{"compound": "ordered Hf0.5Zr0.5As2", "space_group": "Pmn21, No. 31", "system": "biaxial ε_∥ = +1.5%, (100) plane", "method": "DFT (LDA)", "cell length a [Å]": 3.598, "cell parameter along the b axis [Å]": 6.815, "unit-cell parameter c [Å]": 9.035, "theoretical density [g/cm3]": 8.536, "mean nearest-neighbour distance [Å]": 2.700, "minimum distance from Zr to its nearest neighbors [Å]": 2.760}
{"compound": "Sr4RuCrO8", "space_group": "Cmmm, No. 65", "method": "PBE+U", "cell length a [Å]": 5.529, "cell parameter along the b axis [Å]": 12.73, "unit-cell parameter c [Å]": 5.529}
{"compound": "B27 TiSi", "system": "biaxial ε_∥ = +0.75%, (001) plane", "expt.": "TiSi (Pnma): a = 6.55, b = 3.64, c = 4.99 Å (published cell of synthetic TiSi, on the paper's own axes); unstrained TiSi (Pnma): density = 4.21 g/cm³ (X-ray)", "method": "DFT (r2SCAN)", "cell length a [Å]": 6.558, "cell parameter along the b axis [Å]": 3.661, "unit-cell parameter c [Å]": 4.973, "theoretical density [g/cm3]": 4.225, "mean nearest-neighbour distance [Å]": 2.482, "minimum distance from Si to its nearest neighbors [Å]": 2.399}
{"compound": "Tl2GeCl3I3", "space_group": "R3m", "system": "-1.5% biaxial strain in the (0001) plane", "method": "rev-vdW-DF2", "cell length a [Å]": 7.489, "unit-cell parameter c [Å]": 17.68, "theoretical density [g/cm3]": 5.617, "mean nearest-neighbour distance [Å]": 2.738, "minimum distance from Ge to its nearest neighbors [Å]": 2.335, "distance from Ge to its farthest first-shell neighbor [Å]": 2.335}
{"compound": "In5GaSbBi5", "space_group": "Pmm2", "method": "PBE+D3(BJ)", "cell length a [Å]": 4.874, "cell parameter along the b axis [Å]": 4.876, "unit-cell parameter c [Å]": 14.39, "theoretical density [g/cm3]": 8.791, "mean nearest-neighbour distance [Å]": 3.085}
{"compound": "WAl4", "space_group": "Cm, No. 8", "expt.": "density = 6.04 g/cm³ (X-ray)", "method": "DFT (r2SCAN)", "cell length a [Å]": 5.238, "cell parameter along the b axis [Å]": 17.68, "unit-cell parameter c [Å]": 5.197, "theoretical density [g/cm3]": 6.128, "mean nearest-neighbour distance [Å]": 2.608, "β (conventional cell) [deg]": 99.74}
{"compound": "Sb2SeTe2", "space_group": "R3m, No. 160", "system": "biaxial ε_∥ = +1.6%, (0001) plane", "method": "PBE+D3(BJ)", "cell length a [Å]": 4.260, "unit-cell parameter c [Å]": 28.59, "theoretical density [g/cm3]": 6.405, "mean nearest-neighbour distance [Å]": 2.969, "minimum distance from Te to its nearest neighbors [Å]": 2.998, "distance from Te to its farthest first-shell neighbor [Å]": 3.187}
{"compound": "LaLuO3", "space_group": "P3m1", "system": "-0.8% biaxial strain in the (0001) plane", "method": "DFT (PBEsol)", "cell length a [Å]": 3.699, "unit-cell parameter c [Å]": 5.909, "theoretical density [g/cm3]": 8.581, "mean nearest-neighbour distance [Å]": 2.253, "minimum distance from O to its nearest neighbors [Å]": 2.127, "distance from O to its farthest first-shell neighbor [Å]": 3.096}
{"compound": "Nb5FeRh10C4", "space_group": "P4/m, No. 83", "method": "DFT (PBE)", "cell length a [Å]": 9.757, "unit-cell parameter c [Å]": 2.822}
{"compound": "LaLuAl2O6", "space_group": "R32", "method": "DFT (PBEsol)", "cell length a [Å]": 5.285, "unit-cell parameter c [Å]": 12.80, "theoretical density [g/cm3]": 7.463, "mean nearest-neighbour distance [Å]": 1.971}
{"compound": "Al3PAsSb", "space_group": "P3m1, No. 156", "system": "uniaxial [11-20] strain of -1%", "method": "DFT (PBE)", "cell length a [Å]": 4.112, "unit-cell parameter c [Å]": 10.13, "theoretical density [g/cm3]": 3.478, "mean nearest-neighbour distance [Å]": 2.469, "minimum distance from Sb to its nearest neighbors [Å]": 2.597, "distance from Sb to its farthest first-shell neighbor [Å]": 2.677}
{"compound": "CuZr", "space_group": "Cm, No. 8", "expt.": "CuZr (amorphous): density = 7.3 g/cm³", "method": "DFT (r2SCAN)", "cell length a [Å]": 6.565, "cell parameter along the b axis [Å]": 8.232, "unit-cell parameter c [Å]": 5.273, "theoretical density [g/cm3]": 7.400, "mean nearest-neighbour distance [Å]": 2.631, "β (conventional cell) [deg]": 102.8}
{"compound": "NaLuTi2O6", "space_group": "Amm2, No. 38", "system": "under 7.5 GPa pressure", "method": "DFT (PBE)", "cell length a [Å]": 7.636, "cell parameter along the b axis [Å]": 5.361, "unit-cell parameter c [Å]": 5.480, "theoretical density [g/cm3]": 5.770, "mean nearest-neighbour distance [Å]": 1.962, "minimum distance from Na to its nearest neighbors [Å]": 2.495}
{"compound": "rutile-type IrO2", "system": "biaxial ε_∥ = -4.5%, (001) plane", "expt.": "unstrained IrO2 (rutile, P42/mnm): a = 4.49, c = 3.14 Å; unstrained IrO2 (tetragonal, P42/mnm): density = 11.66 g/cm³", "method": "DFT (PBE)", "cell length a [Å]": 4.336, "unit-cell parameter c [Å]": 3.278, "theoretical density [g/cm3]": 12.08, "mean nearest-neighbour distance [Å]": 1.923, "minimum distance from Ir to its nearest neighbors [Å]": 1.923, "distance from Ir to its farthest first-shell neighbor [Å]": 1.998}
{"compound": "RbLaNiO3", "space_group": "Imm2, No. 44", "system": "under 2 GPa pressure", "method": "DFT (PBEsol)", "cell length a [Å]": 3.741, "cell parameter along the b axis [Å]": 3.803, "unit-cell parameter c [Å]": 12.15, "theoretical density [g/cm3]": 6.360, "mean nearest-neighbour distance [Å]": 2.069, "average of the 4 shortest interatomic distances from the Ni site [Å]": 1.909}
{"compound": "Mn3Sn", "space_group": "P63/mmc", "system": "+1.6% biaxial strain in the (0001) plane", "method": "DFT (PBEsol)", "cell length a [Å]": 5.451, "unit-cell parameter c [Å]": 4.210, "theoretical density [g/cm3]": 8.690, "mean nearest-neighbour distance [Å]": 2.514, "minimum distance from Sn to its nearest neighbors [Å]": 2.729, "distance from Sn to its farthest first-shell neighbor [Å]": 2.731}
{"compound": "AuIn3", "space_group": "C2/m", "system": "-2.25% biaxial strain in the (001) plane", "method": "DFT (PBEsol)", "cell length a [Å]": 6.042, "cell parameter along the b axis [Å]": 3.495, "unit-cell parameter c [Å]": 8.982, "theoretical density [g/cm3]": 9.756, "mean nearest-neighbour distance [Å]": 2.885, "minimum distance from In to its nearest neighbors [Å]": 2.802}
{"compound": "Li2MnF5", "space_group": "C2/c, No. 15", "expt.": "a = 10.016, b = 4.948, c = 7.408 Å (on the paper's own axes)", "method": "DFT (PBEsol)", "remark": "not the ground state", "cell length a [Å]": 9.982, "cell parameter along the b axis [Å]": 4.959, "unit-cell parameter c [Å]": 7.399, "theoretical density [g/cm3]": 3.217, "mean nearest-neighbour distance [Å]": 1.875, "β (conventional cell) [deg]": 112.6}
{"compound": "CrB-type YbSi", "space_group": "Cmcm, No. 63", "expt.": "a = 4.19, c = 3.77 Å (on the paper's own axes)", "method": "DFT (r2SCAN)", "remark": "doubtful", "cell length a [Å]": 4.340, "unit-cell parameter c [Å]": 3.827, "mean nearest-neighbour distance [Å]": 2.709}
{"compound": "ordered PtGe0.25Si0.75", "space_group": "Pm, No. 6", "system": "biaxial ε_∥ = +0.5%, (001) plane", "method": "DFT (PBE)", "cell length a [Å]": 5.738, "cell parameter along the b axis [Å]": 3.669, "unit-cell parameter c [Å]": 6.019, "theoretical density [g/cm3]": 12.28, "mean nearest-neighbour distance [Å]": 2.448, "minimum distance from Pt to its nearest neighbors [Å]": 2.421}
{"compound": "Ga4TeSeS2", "space_group": "P3m1", "method": "rVV10", "cell length a [Å]": 3.841, "unit-cell parameter c [Å]": 15.91, "theoretical density [g/cm3]": 4.489, "mean nearest-neighbour distance [Å]": 2.479, "minimum distance from S to its nearest neighbors [Å]": 2.430, "distance from S to its farthest first-shell neighbor [Å]": 2.434}
{"compound": "MoWSe4", "space_group": "P-3m1", "system": "+1.2% uniaxial strain along [11-20]", "method": "PBE+D3(BJ)", "cell length a [Å]": 3.284, "unit-cell parameter c [Å]": 25.47, "theoretical density [g/cm3]": 8.261, "mean nearest-neighbour distance [Å]": 2.529, "minimum distance from Se to its nearest neighbors [Å]": 2.525, "distance from Se to its farthest first-shell neighbor [Å]": 2.542}
{"compound": "EuO", "space_group": "Fm-3m, No. 225", "system": "uniaxial [111] strain of -1%", "expt.": "unstrained EuO (B1 (NaCl), Fm-3m): density = 8122 kg/m³; unstrained EuO (rock salt, Fm-3m): a = 5.144 Å (300 K)", "method": "DFT (PBE)", "cell length a [Å]": 5.049, "theoretical density [g/cm3]": 8.671, "mean nearest-neighbour distance [Å]": 2.524, "minimum distance from Eu to its nearest neighbors [Å]": 2.524, "distance from Eu to its farthest first-shell neighbor [Å]": 2.524, "mean transverse normal strain [%]": 0.255}
{"compound": "SnSi2O6", "space_group": "C222, No. 21", "system": "uniaxial [010] strain of +1%", "method": "DFT (PBEsol)", "cell length a [Å]": 5.212, "cell parameter along the b axis [Å]": 9.630, "unit-cell parameter c [Å]": 5.837, "theoretical density [g/cm3]": 3.071, "mean nearest-neighbour distance [Å]": 1.653, "minimum distance from O to its nearest neighbors [Å]": 1.615}
{"compound": "ordered GeS0.375Se0.625", "space_group": "C2/m, No. 12", "system": "under 1.5 GPa pressure", "method": "DFT (r2SCAN)", "cell length a [Å]": 13.44, "cell parameter along the b axis [Å]": 7.767, "unit-cell parameter c [Å]": 6.729, "theoretical density [g/cm3]": 5.378, "mean nearest-neighbour distance [Å]": 2.722, "minimum distance from Ge to its nearest neighbors [Å]": 2.699}
{"compound": "Ba2AlTaO6", "space_group": "P4/mmm, No. 123", "method": "DFT (PBEsol)", "cell length a [Å]": 3.992, "unit-cell parameter c [Å]": 7.973, "theoretical density [g/cm3]": 7.561, "mean nearest-neighbour distance [Å]": 2.127}
{"compound": "GeSi2O6", "space_group": "C222, No. 21", "system": "biaxial ε_∥ = -2.25%, (001) plane", "method": "DFT (PBEsol)", "cell length a [Å]": 5.027, "cell parameter along the b axis [Å]": 8.845, "unit-cell parameter c [Å]": 5.824, "theoretical density [g/cm3]": 2.882, "mean nearest-neighbour distance [Å]": 1.626, "out-of-plane strain normal to (001) [%]": 2.742}
{"compound": "wurtzite CdS", "expt.": "a = 4.135, c = 6.712 Å (298 K, powder X-ray diffraction), density = 4.82 g/cm³ (300 K)", "method": "DFT (r2SCAN)", "cell length a [Å]": 4.168, "unit-cell parameter c [Å]": 6.773, "theoretical density [g/cm3]": 4.710, "mean nearest-neighbour distance [Å]": 2.547}
{"compound": "NaAg4Sb2", "space_group": "R-3m, No. 166", "system": "uniaxial [1-100] strain of +3%", "method": "DFT (PBEsol)", "cell length a [Å]": 4.718, "unit-cell parameter c [Å]": 24.60, "theoretical density [g/cm3]": 7.545, "mean nearest-neighbour distance [Å]": 2.861, "minimum distance from Ag to its nearest neighbors [Å]": 2.773, "distance from Ag to its farthest first-shell neighbor [Å]": 3.616}
{"compound": "CdI2-type MgI2", "space_group": "P-3m1", "system": "+2% biaxial strain in the (0001) plane", "expt.": "unstrained MgI2 (CdI2 type, P-3m1): a = 4.14 Å; unstrained MgI2 (hexagonal, P-3m1): density = 4.43 g/cm³", "method": "PBE+D3(BJ)", "cell length a [Å]": 4.204, "unit-cell parameter c [Å]": 6.748, "theoretical density [g/cm3]": 4.472, "mean nearest-neighbour distance [Å]": 2.933, "minimum distance from I to its nearest neighbors [Å]": 2.933, "distance from I to its farthest first-shell neighbor [Å]": 2.933}
{"compound": "NiSi", "space_group": "Pmmn", "system": "+3.6% biaxial strain in the (010) plane", "expt.": "NiSi (Pmmn): a = 3.027 Å (powder XRD, on the paper's own axes); unstrained NiSi (B31 (MnP type), Pnma): density = 5.86 g/cm³", "method": "DFT (PBEsol)", "cell length a [Å]": 3.051, "cell parameter along the b axis [Å]": 3.111, "unit-cell parameter c [Å]": 4.846, "theoretical density [g/cm3]": 6.265, "mean nearest-neighbour distance [Å]": 2.350, "minimum distance from Ni to its nearest neighbors [Å]": 2.350}
{"compound": "Fe2Pt3Co3", "space_group": "Cmmm", "system": "at 20 GPa", "method": "DFT (PBE)", "cell length a [Å]": 7.366, "cell parameter along the b axis [Å]": 7.387, "unit-cell parameter c [Å]": 3.574, "theoretical density [g/cm3]": 14.92, "mean nearest-neighbour distance [Å]": 2.510, "average of the 12 shortest interatomic distances from the Co site [Å]": 2.566}